{"formula": "ZnBi2TiO6", "sg": "P4mm", "xc": "DFT-HSE06", "calculated direct band gap [eV]": 3.719}
{"formula": "cotunnite (PbCl2)", "sg": "Pnma", "case": "under biaxial strain of +1.2% in the (010) plane", "xc": "DFT-PBEsol", "calculated direct band gap [eV]": 3.820, "experimental value": "unstrained PbCl2 (orthorhombic, Pnma): band gap 4.86 eV (5 K, from n=1 and n=2 excitons, assumed hydrogenic, exciton series)"}
{"formula": "CdZnSSe", "sg": "R3m", "xc": "HSE06@PBE", "calculated direct band gap [eV]": 2.129, "experimental value": "Cd0.5Zn0.5S0.5Se0.5 (wurtzite, P63mc): band gap 2.43 eV (film, 300 K, optical transmission)"}
{"formula": "rock-salt NaBr", "sg": "Fm-3m", "xc": "GW (G0W0@PBE)", "calculated direct band gap [eV]": 6.765, "experimental value": "band gap 7.5 eV (rock-salt, approximate)"}